Simulation summary

When Rh3FeO6 in Cmmm is calculated with PBE+U, the volume is 11 Å3/atom. Experiment gives unstrained AuC2N2Rb (C2/c) a volume of 22.07 Å³/atom (diffraction). We ran DFT-PBE on AuC2N2Rb in R-3 (-0.8% isotropic strain within the (0001) plane) and found that its volume is 27 Å3/atom. We ran Stillinger-Weber (force field) on the cadmium mercury telluride Cd6HgTe7 in R3m (+3% uniaxial strain parallel to [0001]) and found that its volume is 34 Å3/atom. Experiment gives unstrained SiC (F-43m) a volume of 10.35 Å³/atom (diffraction). When zinc-blende carborundum (-1.5% uniaxial strain parallel to [001]) is calculated with PBE+D3(BJ), the volume is 10 Å3/atom. When GaIn2N6Sc2Y in C2 (pressurized to 2 GPa) is calculated with SevenNet-0 (machine-learned potential), the volume is 12 Å3/atom. We ran DFT-PBEsol on W6MoN7 in P-6m2 and found that its volume is 10 Å3/atom. When the Ba-Eu-Al compound BaEuAl8 in Cmmm is calculated with DFT-PBE, the volume is 22 Å3/atom. We ran Tersoff (force field) on SiGe11 in P3m1 (-0.75% uniaxial strain along [11-20]) and found that its volume is 22 Å3/atom. We ran DFT-PBE on the scandium nickel antimonide Sc5NiSb9 in P4/n and found that its volume is 24 Å3/atom. We ran MACE-MPA-0 (machine-learned potential) on the rubidium lanthanum iridium oxide RbLaIrO4 in I4mm (-1% isotropic strain within the (100) plane) and found that its volume is 15 Å3/atom. Experiment gives HfSiO4 (I41/amd) a volume of 10.73 Å³/atom (diffraction). We ran DFT-PBEsol on HfSiO4 in F-43m and found that its volume is 23 Å3/atom. We ran EAM (force field) on the Co-Ni-Cu compound CoNi6Cu in P4/mmm (+1.6% uniaxial strain parallel to [001]) and found that its volume is 11 Å3/atom. We ran SevenNet-0 (machine-learned potential) on the Ag-Cu-Sn compound Ag5CuSn2 in Pm (-1.5% uniaxial strain parallel to [100]) and found that its volume is 19 Å3/atom. When BrPTe2Zn4 in Pmm2 is calculated with PET-MAD-S 1.6 (machine-learned potential), the volume is 26 Å3/atom. In experiments on unstrained In2S3 (R-3c), the volume is 21.83 Å³/atom (diffraction). When epsilon-diindium trisulfide (+2.4% isotropic strain within the (0001) plane) is calculated with DFT-PBE, the volume is 24 Å3/atom. We ran DFT-PBEsol on FePtNi6 in P4/mmm (-3% biaxial strain in the (001) plane) and found that its volume is 11 Å3/atom. When AsCdClZn in R3m (pressurized to 2 GPa) is calculated with PET-OMAD-S (machine-learned potential), the volume is 24 Å3/atom. When the rubidium tungsten oxide RbWO3 in Pm-3m is calculated with optB86b-vdW, the volume is 13 Å3/atom. In experiments on TlNa2 (C2221), the volume is 30.14 Å³/atom (diffraction). We ran PW91 on TlNa2 in P6/mmm and found that its volume is 30 Å3/atom. As measured, ZrZn2 (Fd-3m) has a volume of 16.86 Å³/atom (diffraction). When C15 ZrZn2 in Fd-3m is calculated with DFT-PBEsol, the volume is 16 Å3/atom. Measurements on AgMg (Pm-3m) find a volume of 18.00 Å³/atom (diffraction). We ran DFT-PBE on B2 AgMg and found that its volume is 19 Å3/atom. We ran rev-vdW-DF2 on W3MoSe4Te4 in P3m1 and found that its volume is 23 Å3/atom. When Ge3S2Sn2Te3 in Cm is calculated with DFT-PBEsol, the volume is 25 Å3/atom. When Co2Cu2AlGaAs2 in Pm is calculated with PET-OMat-S (machine-learned potential), the volume is 14 Å3/atom. We ran vdW-DF-cx on ordered InSe0.5S0.5 in P-6m2 and found that its volume is 28 Å3/atom. Experiment gives ErGa3 (Pm-3m) a volume of 18.67 Å³/atom (diffraction). When ErGa3 in Pm-3m is calculated with AM05+U, the volume is 18 Å3/atom. When CaCu2PbSe4 in I-4 is calculated with PBE+D3, the volume is 27 Å3/atom. When B2PAs in P-4m2 is calculated with DFT-r2SCAN, the volume is 13 Å3/atom. When the Co-Ni-Ru compound CoNi2Ru in Cmmm is calculated with DFT-PBE, the volume is 12 Å3/atom. When the barium strontium zirconium oxide BaSrZr2O6 in R3m is calculated with MACE-MPA-0+D3(BJ) (machine-learned potential), the volume is 15 Å3/atom. When SiO2 (P3221) is measured, the volume is 12.56 Å³/atom (diffraction). We ran PET-OMat-S+D3(BJ) (machine-learned potential) on quartz (silicon(IV) oxide) in P3_221 and found that its volume is 13 Å3/atom. We ran Stillinger-Weber (force field) on HgSSeZn in P3m1 (+1.6% isotropic strain within the (0001) plane) and found that its volume is 24 Å3/atom.